Within r2SCAN meta-GGA, Li3Mn8Ga5 [Pm-3m] is found to have a heat of formation of -0.2 eV atom⁻¹. Within r2SCAN+rVV10, As3Pd5 [Pbam] is found to have a heat of formation of -0.3 eV atom⁻¹. CaMnN3Ti [P4/nmm] was studied in r2SCAN meta-GGA, where its heat of formation equals -1.2 eV atom⁻¹. Within r2SCAN meta-GGA, In2WN4 [Imma] is found to have a heat of formation of -0.2 eV atom⁻¹. Within r2SCAN+rVV10, As14CrCs10I2O4 [P1] is found to have a heat of formation of -1.0 eV atom⁻¹. ScS (scandium monosulfide) [P63/mmc] was studied in r2SCAN+rVV10, where its heat of formation equals -2.1 eV atom⁻¹. When ScS (Fm-3m) is measured, the formation enthalpy is -413 kJ/mol, or -2.14 eV/atom (powder, 298 K, mass-loss Knudsen effusion). Within r2SCAN+U, CoGa2O5 [P-1] is found to have a heat of formation of -1.7 eV atom⁻¹. Within r2SCAN+rVV10, MnSc2O4(OH) [P1] is found to have a heat of formation of -2.9 eV atom⁻¹. Zr3VPd4Pb4 [P-43m] was studied in r2SCAN meta-GGA, where its heat of formation equals -0.4 eV atom⁻¹. AlN5Si3 [R3m] was studied in r2SCAN meta-GGA, where its heat of formation equals -1.2 eV atom⁻¹. Ba2BiGe2 [P21/m] was studied in r2SCAN meta-GGA, where its heat of formation equals -0.7 eV atom⁻¹. BiFSb [P-1] was studied in r2SCAN+rVV10, where its heat of formation equals -1.1 eV atom⁻¹. MnNH·NH3 [P21/c] was studied in r2SCAN+rVV10, where its heat of formation equals -0.4 eV atom⁻¹. HgO3Re [Pmmm] was studied in r2SCAN+rVV10, where its heat of formation equals -1.3 eV atom⁻¹. F2O2Te [P21/c] was studied in r2SCANh, where its heat of formation equals -1.5 eV atom⁻¹. Within r2SCAN+rVV10, Bi2IrTe5 [P2/m] is found to have a heat of formation of -0.2 eV atom⁻¹. Within r2SCAN meta-GGA, Ba2N (dibarium nitride) [P-3m1] is found to have a heat of formation of -0.6 eV atom⁻¹. Bi3GaSe6 [C2/m] was studied in r2SCAN+rVV10, where its heat of formation equals -0.5 eV atom⁻¹. Within r2SCAN meta-GGA, CaGe2Bi2 [P21/m] is found to have a heat of formation of -0.3 eV atom⁻¹. Be2Co [I4/mmm] was studied in r2SCAN meta-GGA, where its heat of formation equals -0.2 eV atom⁻¹. ordered GeSe0.5S0.5 [P21/m] was studied in rev-vdW-DF2, where its heat of formation equals -0.3 eV atom⁻¹. Within r2SCAN+rVV10, BiGaO3 [Pcca] is found to have a heat of formation of -1.7 eV atom⁻¹. Hf2S5 [P42/nmc] was studied in r2SCAN+rVV10, where its heat of formation equals -1.3 eV atom⁻¹. Within r2SCAN meta-GGA, CuGa3O5 [C2/m] is found to have a heat of formation of -1.8 eV atom⁻¹.